DFT results

Ba2Zn3As2O2 in I4/mmm, -1.5% biaxial strain in the (100) plane
functional: PET-MAD-S 1.6 (machine-learned potential)
cell volume per atom: 18.8 Å^3/atom

W₅S₆Se₄ in Cm, No. 8, (001) in-plane biaxial strain of -0.8%
functional: HSE06@PBE
calculated electronic band gap: 1.42 eV

LaLuAl₂O₆ in I-42m, No. 121, pressure: 3 GPa
functional: r2SCAN+D3(BJ)
harmonic mean of the directional hole effective masses: 1.120 m_e

wurtzite MgTe in P6₃mc, No. 186
functional: SCAN
cell volume per atom: 33.6 Å^3/atom
experimental value: volume = 32.42 Å³/atom (diffraction)

PbSiS₄ in P-4m2, No. 115
functional: HSEsol
calculated smallest direct gap: 1.611 eV

ZnCd3Te4 in P-43m, -1.2% uniaxial strain along [110]
functional: bond-order (force field)
E_strained − E_unstrained: 0.730 meV/atom
uniaxial stress (tension positive): -0.618 GPa

Ag₃Cu₃AlSn in Pm, No. 6
functional: MACE-MPA-0 (machine-learned potential)
lowest zone-centre optic mode frequency (negative when imaginary): 68.68 cm⁻¹

Ag₃I₂Br in P-6m2, No. 187
functional: DFT-PBE
remark: doubtful
direction-averaged optical dielectric constant: 6.984

La2MnFeO6 in R-3, +1% uniaxial strain along [0001]
functional: PET-OMat-S (machine-learned potential)
remark: not the ground state
cell volume per atom: 12.5 Å^3/atom

HfCl₃ in P6₃/mcm, No. 193
functional: rev-vdW-DF2
mass density: 4.632 g/cm³
⟨dNN⟩: 2.518 Å
unit-cell parameter a: 6.297 Å
lattice parameter c: 5.947 Å
min. NN distance for Hf: 2.518 Å

4H-SiC in P6₃mc, No. 186, (0001) in-plane biaxial strain of -2.4%
functional: Tersoff (force field)
cell volume per atom: 9.9 Å^3/atom
experimental value: unstrained SiC (R3m): volume = 10.35 Å³/atom (diffraction)

AsSbSTe₂, freestanding sheet, ε_biax = +3.2% in plane
functional: RPBE
remark: doubtful
electron affinity (EA): 5.04 eV

TaNb4N5 in P-6m2, +1.2% biaxial strain in the (11-20) plane
functional: DFT (r2SCAN)
unit-cell parameter a: 2.972 Å
lattice parameter c: 14.57 Å
mass density: 9.362 g/cm³
⟨dNN⟩: 2.237 Å
shortest Ta nearest-neighbour distance: 2.233 Å
distance from Ta to its farthest first-shell neighbor: 2.250 Å

Ge₅Si₃ in P3m1, No. 156
functional: DFT-PBE
cell volume per atom: 22.5 Å^3/atom

TiNb₃Ru₄ in Cmmm, No. 65
functional: SCAN
remark: doubtful: it includes the strain energy of another functional's geometry
formation enthalpy: -0.40 eV/atom

MoAsI in Pnma, No. 62, +1% equibiaxial strain in (001), other strain components zero
functional: optB88-vdW
calculated electronic band gap: 0.00 eV

FePtNi₂ in Pmma, No. 51
functional: DFT-PBEsol
unit-cell parameter a: 5.235 Å
b: 3.540 Å
lattice parameter c: 5.162 Å
mass density: 12.79 g/cm³
⟨dNN⟩: 2.463 Å

alpha-cristobalite SiO₂ in P4₃2₁2, No. 96, pressure: 10 GPa
functional: DFT (LDA)
harmonic mean of the directional hole effective masses: 1.587 m_e

GeSi₂N₄ in Pm, No. 6, pressure: 6 GPa
functional: PET-OMAD-S (machine-learned potential)
cell volume per atom: 10.8 Å^3/atom

LiPN2 in I-42d, -1.5% biaxial strain in the (001) plane
functional: DFT-PBE
lowest zone-centre optic mode frequency (negative when imaginary): 335.4 cm⁻¹

trigonal GeSb₄Te₇, (0001) in-plane biaxial strain of -2%
functional: rVV10
remark: doubtful: the gap is so narrow that the bands may be inverted
conduction-band effective mass: 0.10 m_e

WS₂, freestanding sheet, ε_biax = -0.75% in plane
functional: hybrid DFT (HSE06)
electron affinity (EA): 3.66 eV

CsRbAg₄I₆ in Amm2, No. 38, uniaxial [010] strain of -1.2%
functional: DFT-PBEsol
conduction-band effective mass: 0.25 m_e

Ca₂In₃As₃ in P4mm, No. 99, uniaxial [110] strain of -0.5%
functional: SevenNet-l3i5 (machine-learned potential)
E_strained − E_unstrained: 0.028 meV/atom
uniaxial stress (tension positive): -0.073 GPa